HSE06@PBE run on ZnGeO3 ilmenite (11-20) surface, 10.0-Å-thick slab (remark: doubtful: the cells may differ in a second way, such as a distortion that only some of them made, so their differences needn't come from the stated change) finished: theoretical band gap = 3.6 eV
GGA-PBE run on L12 Pd3Sn (111) surface, 11.7-Å-thick slab finished: theoretical band gap = 0.0 eV
HSE06 run on Ge1 Si1 Sn2 (11-20) surface (R3m), hydrogen-terminated film, 6.4 Å thick finished: theoretical band gap = 1.9 eV
LDA run on CoNi2Si3Ge3 (Imm2) finished: theoretical band gap = 0.0 eV
RPBE run on Al1 Ga1 N4 Sc2 (Cm) finished: theoretical band gap = 1.1 eV
GGA-PBE run on CuPt-type Ga2AsSb (11-20) surface, 8.5-Å-thick slab finished: theoretical band gap = 0.8 eV; vs experiment: bulk GaAs0.5Sb0.5 (alloy, F-43m): band gap = 0.81 eV
LDA run on Ba2 Hf3 O9 Sr1 (Cmmm) finished: theoretical band gap = 3.5 eV
AM05 run on Co3 Fe2 Ni6 Ru1 (Cm) finished: theoretical band gap = 0.0 eV
HSEsol run on Mo1 Se4 W1 (Pmmn), freestanding sheet, 2-layer slab finished: theoretical band gap = 1.7 eV; vs experiment: Mo0.5W0.5Se2 (monolayer, P63/mmc): optical gap = 1.57 eV (monolayer, 300 K, photoluminescence)
r²SCAN run on Zr2AlN (P63/mmc) finished: theoretical band gap = 0.0 eV
HSE06 run on Al2 As1 P1 (11-20) surface (R3m), 3.9-Å-thick slab finished: theoretical band gap = 2.8 eV
GGA-PBEsol run on Ge1 Rh1 (001) surface (Pnma), 16.1-Å-thick slab finished: theoretical band gap = 0.0 eV; vs experiment: bulk Ge1 Rh1 (B31 (MnP type), Pnma): band gap = 0 eV (a metal, no gap)